* Sn2(CN2)3 (R-3c): hybrid DFT (HSE06) computed bandgap energy 2.63 eV
* Rh2SnTe (P21/c): r2SCAN+rVV10 ΔH_f -0.44 eV atom⁻¹
* beta-V₂O₅: r2SCAN+rVV10 volumetric mass density 3.87 g/cm³, decomposition energy (negative if stable) 16 meV/atom, cohesive energy (E_coh) 5.94 eV atom⁻¹ [experiment: V2O5 (Pmmn): density 3.357 g/cm³, cohesive energy 5.68 eV per atom (atomization enthalpy at 298 K, from measured heats, thermochemical cycle)]
* ScW3B4 (Amm2), (001) surface: DFT-PBEsol surface energy γ 3.37 J/m²
* Hf1 N1 (P6₃/mmc, no. 194): DFT (r2SCAN) bulk modulus K 278 GPa [experiment: Hf1 N1 (rock salt, Fm-3m): bulk modulus 306 GPa (from single-crystal elastic constants)]
* Cs2LiAlAs2 (Ibam): optB86b-vdW ΔH_f -0.71 eV atom⁻¹
* (011̄8) C2 La1 Pa1 surface (R3̄m, no. 166): r2SCAN+rVV10 electron work function 2.41 eV
* Al4 Li2 Mg1 Te8 (C2, no. 5): derived from HSE06, and from the study of doping limits (r2SCAN+rVV10, against HSE06's band edges) separation of the n-type and p-type Fermi-level pinning energies 0.77 eV
* clinopyroxene MgGeO₃ (C2/c, no. 15): hybrid DFT (HSE06) computed minimum direct band gap 4.73 eV, computed E_g^SOC 4.59 eV [experiment: MgGeO3 (Pbca): optical gap 5.68 eV (polycrystal, 295 K, diffuse reflectance)]
* B6 O10 Sr1 (P2₁, no. 4): DFT (r2SCAN) volume per atom 8.1 Å^3/atom
* As1 Bi1 In2 S2 (P3m1, no. 156): rev-vdW-DF2 total magnetic moment per atom 0.00 Bohr magnetons per atom
* (107) Ba3 O7 Sr4 surface (Immm, no. 71): the study of adsorption in HSE06 (starting from r2SCAN's structures) F adsorption energy (HSE06) 0.65 eV